Calculated properties

According to PET-OMAD-S+D3(BJ) (machine-learned potential), InGaAl2N4 (space group P-6m2) (at 8 GPa) has a volume of 10.9 Å^3/atom. According to DFT (r2SCAN), TiCuSb (space group P63/mmc, #194) (using the TiCuBi cell parameters) has a net magnetization of 0.40 Bohr magnetons per atom. At the HSE06@PBE level, GaLuO3 (space group Cm, #8) (remark: doubtful: the cells may differ in a second way, such as a distortion that only some of them made, so their differences needn't come from the stated change) shows a computed min. direct gap of 4.439 eV. According to DFT (PBE), La2CoAlO6 (space group P4/mmm) (+2% biaxial strain in the (100) plane, other dimensions held) (remark: doubtful: the k-mesh, or the interpolation on it, may be too coarse) has a spin polarization near the Fermi level of -39.59 % and a maximum spin magnetic moment on a single atom of 0.221 μB. According to PET-OMat-S+D3(BJ) (machine-learned potential), SnSeS (space group P1, #1) ((001)-plane biaxial strain: +1%, cell clamped out of plane) has a strain energy Es of 2.143 meV per atom and a half-trace of the in-plane stress tensor (compression negative) of 1.375 GPa. At the PET-OMAD-S (machine-learned potential) level, ScY2AlN4 (space group Cmmm) shows a ΔEf of -1.55 eV per atom. At the DFT (PBE) level, Cu2Co2AsSb (space group P4mm, #99) (+0.75% uniaxial deformation along [110]) shows a volume of 14.6 Å^3/atom. At the DFT-LDA level, Se (space group C2/m, #12) (remark: doubtful) shows a density of states N(E) averaged over approximately EF ± 0.2 eV of 0.173 states/eV per atom. At the DFT (PBEsol) level, ScCu2InO4 (space group P-3m1, #164) shows a me* of 0.49 m0. According to DFT (PBE), a freestanding sheet of VSn3S8 (in-plane strain: +3%, biaxial) (remark: doubtful: the cells may be in different spin or electronic states, so their differences needn't come from the stated change) has a work function of 6.35 eV. At the PBE+U level, Eu2MnZn4 (space group P4/nmm) shows a lattice parameter a of 7.096 Å and a c lattice constant of 6.094 Å. At the DFT (PBE) level, Ge3Si3N8 (space group C2, #5) (biaxially strained by +2.4% in the (010) plane) shows a volume of 10.9 Å^3/atom. According to DFT (PBEsol), MoIr (space group R-3m, #166) has a B0 of 332 GPa. At the DFT (r2SCAN) level, In4ScAlAs5N (space group P3m1, #156) shows a ΔEf of -0.43 eV per atom. At the HSE06@PBE level, LiGaNCl (space group R3m) shows a computed min. direct gap of 3.650 eV. At the r2SCAN+rVV10 level, a freestanding sheet of TiVPbS6 (using the TiVSnS6 cell parameters) shows a work function of 6.12 eV. At the DFT (PBEsol) level, a freestanding sheet of Hf4SnSe10 shows a computed min. direct gap of 0.622 eV. At the r2SCAN+D3(BJ)-ATM level, Ta5W2C7 (space group R-3m) shows a computed Eg of 0.00 eV. According to DFT (PBEsol), VGa3 (space group Pm-3n, #223) (under 10 GPa pressure) (remark: not the ground state; doubtful) has a volume of 14.2 Å^3/atom. In experiments on MgZnO2 (alloy, P63mc), the band gap is 4.5 eV (film). According to HSE06@PBE, MgZnO2 (space group P3m1) (-2.4% uniaxial strain along [11-20], other dimensions held) has a computed Eg of 3.49 eV. According to DFT-LDA, V3P2Se3 (space group P-62m, #189) has a density of states N(E) averaged over approximately EF ± 0.2 eV of 0.853 states/eV per atom, a spin polarization near the Fermi level of 17.13 % and a maximum spin magnetic moment on a single atom of 0.782 μB. According to DFT (PBE), CdZnS2 (space group R3m, #160) (remark: without LO-TO splitting) has a highest Γ-point phonon frequency of 309 cm⁻¹. According to PET-OMat-S (machine-learned potential), Y2Sc3N5 (space group C2/m, #12) has a volume of 12.9 Å^3/atom. At the DFT (r2SCAN) level, Ca2WTeO8 (space group I-4, #82) (biaxially strained by -1% in the (100) plane) shows a me* of 1.19 m0. At the DFT (PBE) level, δ′-NbN (space group P63/mmc) shows a density of states N(E) averaged over approximately EF ± 0.2 eV of 0.213 states/eV per atom and an average vF of 4.313 10⁵ m/s. According to MACE-MPA-0 (machine-learned potential), NbZr2O6 (space group P-3m1) has a B0 of 249 GPa. At the DFT (PBE) level, AgTl (space group P4/mmm, #123) shows a lowest zone-center optical phonon frequency (negative if imaginary) of 72.86 cm⁻¹. According to PET-OMAD-S (machine-learned potential), IrCu (space group R-3m, #166) has a ΔEf of 0.08 eV per atom. At the DFT (PBE) level, CdHg2Zn2S5 (space group Imm2, #44) (biaxially strained by +1.5% in the (010) plane) shows a me* of 0.08 m0. At the DFT (PBE) level, WMo (space group P21/m, #11) shows a ΔEf of 0.00 eV per atom. According to EAM (force field), W6PtAl (space group P-4m2, #115) (remark: without LO-TO splitting) has a highest Γ-point phonon frequency of 290 cm⁻¹. At the DFT-LDA level, WGeSi2O8 (space group P3m1, #156) shows a me* of 1.86 m0.